First-principles data

HSE predicts that SrLiP (space group P6_3/mmc) has an average volume per atom of 22.1 Å³/atom.
PET-OMat-S (machine-learned potential) gives PdNi3Ge2 (space group P4mm) a lowest optical-branch frequency at the BZ center (negative for an imaginary mode) of 88.04 cm⁻¹.
GGA-PBEsol gives MgNbRuAl (space group F-43m) a ΔEf of -0.30 eV/atom.
PBEsol0 gives BeCd3S4 (space group I-42m) (-1% uniaxial strain parallel to [110]) a calculated direct gap Eg,dir of 3.220 eV.
OFR2 predicts that TaMnIr2 (space group P4/mmm) (spins up-up-down) has a maximum local spin moment of 2.237 Bohr magnetons.
HSE predicts that VTaGe (space group I4/mmm) has a ΔEf of -0.16 eV/atom.
PET-OMat-S (machine-learned potential) predicts that Ta2Ir3Co3 (space group P-6m2) has a stiffness matrix element C44 of 106.3 GPa, a Poisson's ratio (Hill) of 0.287, a polycrystalline longitudinal sound velocity of 5.093 km/s, a transverse sound velocity vt of the polycrystalline aggregate of 2.785 km/s and a Debye temperature ΘD from the average sound velocity of 385.6 K.
SOGGA gives WNb3S7Te (space group Pm) (at 4.5 GPa) a density of states within about 0.4 eV of the Fermi energy of 0.608 states/eV per atom.
MGGAC gives LiBiO2 (space group P4/nmm) a calculated direct gap Eg,dir of 1.461 eV.
PET-OMAD-S+D3(BJ) (machine-learned potential) gives Sc2S2Se (space group R3m) a lowest optical-branch frequency at the BZ center (negative for an imaginary mode) of 89.03 cm⁻¹.
GGA-PBEsol gives Hf5Mn4Ru (space group P4/mmm) a B0 of 175 GPa.
r²SCAN gives TaPt2Ni (space group Pmmn) a unit-cell edge length a of 4.440 angstrom, a unit cell dimension b of 5.432 angstrom, a unit-cell edge length c of 4.801 angstrom, a ρ_calc of 18.06 g/cm3, an average distance from each atom to its closest neighbor of 2.675 angstrom and a shortest interatomic distance involving Pt of 2.667 angstrom.
r²SCAN gives Sn6CSe2 (space group C2/m) a ΔEf of 0.26 eV/atom.
PBEsol+U predicts that GdCo2Ge2 (space group I4/mmm) has a density of states within about 0.4 eV of the Fermi energy of 0.702 states/eV per atom and a maximum local spin moment of 6.936 Bohr magnetons.
r²SCAN predicts that copper aluminum disulfide (space group P4_2/m) (keeping the CuAlSe2 lattice) has a B0 of 7 GPa. When CuAlS2 (I-42d) is measured, the bulk modulus is 99 GPa (300 K, X-ray diffraction under pressure).
MACE-MPA-0 (machine-learned potential) predicts that VCrGaC (space group P-3m1) has a lowest optical-branch frequency at the BZ center (negative for an imaginary mode) of 79.34 cm⁻¹.
rVV10 gives C8H12Cl4N4O2V2 (space group P-1) (pressurized to 1 GPa) a maximum local spin moment of 0.672 Bohr magnetons.
r²SCAN gives GaBN2 (space group R3m) an average volume per atom of 8.6 Å³/atom.
r²SCAN gives Ta2TiWCo8 (space group P-4m2) an index of refraction at 589 nm of 3.273 and an index of refraction at 193 nm of 1.231.
HSE predicts that magnesium sulfide (space group P3m1) has a calculated energy gap of 4.53 eV.
GGA-PBEsol predicts that MnFe (space group Cmmm) (remark: doubtful) has a net magnetic moment μ of 0.00 Bohr magnetons per atom.
GGA-PBEsol gives Y2FeC2 (space group C2/m) (NSP calculation) an average volume per atom of 15.0 Å³/atom.
vdW-DF-cx predicts that Co7Au2 (space group P-31m) (on the lattice of Pd7Au2) has a net magnetic moment μ of 1.40 Bohr magnetons per atom.
EAM (force field) predicts that ZrTa2Fe3 (space group P4/mmm) (+2.4% biaxial strain in the (001) plane) has an average volume per atom of 14.6 Å³/atom.